Computed values

- hexagonal niobium disilicide: GGA-PBEsol lattice parameter a 4.771 Å, unit cell dimension c 6.572 Å, calculated density 5.731 g cm⁻³, average nearest-neighbour interatomic distance 2.573 Å, shortest interatomic contact 2.557 Å [observed: a = 4.79, c = 6.59 Å, density = 5.6 g/cm³ (hexagonal)]
- Ta2SiS2 (space group R-3m, No. 166): PBE+D3(BJ) electronic DOS in a window of about ±0.2 eV centered on the Fermi energy 0.345 states/eV per atom
- wurtzite SiGe (space group P63mc), (10-10) surface, 13.6 Å film, hydrogen-capped: HSE06@PBE calculated band gap 1.34 eV [observed: Si0.5Ge0.5 (alloy, amorphous): optical gap = 1.43 eV (film, hydrogenated a-Si,Ge:H, about 50 at.% Ge, magnetron sputtered, Tauc plot)]
- MgHg2S3 (space group P3m1), (11-20) surface, 4.1 Å film: LAK ionization potential 6.20 eV
- MoCoAl10 (space group R-3, No. 148), platinum replacing cobalt, 1 in 4: MACE-MPA-0 (machine-learned potential) substitution energy -1.01 eV
- ordered Hg0.25Zn0.75Te (space group P3m1, No. 156), neutral antisite mercury on the zinc sublattice (site 1 of 3), 32-atom cell, from the pure elements: PBE+D3 formation energy 0.30 eV
- chalcostibite copper antimony disulfide (space group Pnma, No. 62), (100) face, 12.0 Å film: r²SCAN surface energy per unit area 0.48 J/m2
- wurtzite indium arsenide, neutral interstitial oxygen, 36-atom cell: GGA-PBEsol maximum host-atom displacement Δr_max 0.457 Å
- PdNiGeSi (space group P2_1/m, No. 11), neutral missing germanium atom, 32-atom cell: GGA-PBEsol average outward relaxation of the first-neighbor shell around the defect 0.009 Å, maximum host-atom displacement Δr_max 0.093 Å
- B2 iron monoaluminide, (110) face, 8.0 Å film: GGA-PBE electronic DOS in a window of about ±0.2 eV centered on the Fermi energy 0.914 states/eV per atom, degree of spin polarisation around E_F -54.66 %, highest spin moment of any atom 2.031 μ_B
- hcp Au (space group P63/mmc), (10-10) surface, 20.2 Å film: PBE+D3(BJ) (remark: doubtful: it includes the strain energy of another functional's geometry) surface energy per unit area 1.36 J/m2 [observed: Au (fcc, Fm-3m): mean surface energy = 1.4 J/m²]
- hcp cesium, (0001) face, 17.6 Å film: DFT-LDA electronic DOS in a window of about ±0.2 eV centered on the Fermi energy 1.084 states/eV per atom
- GaAlNP (space group Cm), (010) surface, 8.7 Å film: HSE06@PBE ionization potential 5.26 eV
- YSc4GaN6 (space group P2/m), O substituting for N (site 2 of 4), 1 in 12: SevenNet-l3i5 (machine-learned potential) substitution energy -3.33 eV
- Ga5P2As2Sb (space group Cm), Zn substituting for Ga (next to 3 P and 1 Sb), 1 in 15: GGA-PBEsol calculated electronic gap between occupied and empty levels 0.000 eV
- ordered W0.5Mo0.5S1.5Se0.5 (space group Cm, No. 8), 2D slab, 3 layers: GGA-PBE (remark: doubtful) E_vac − E_CBM 4.88 eV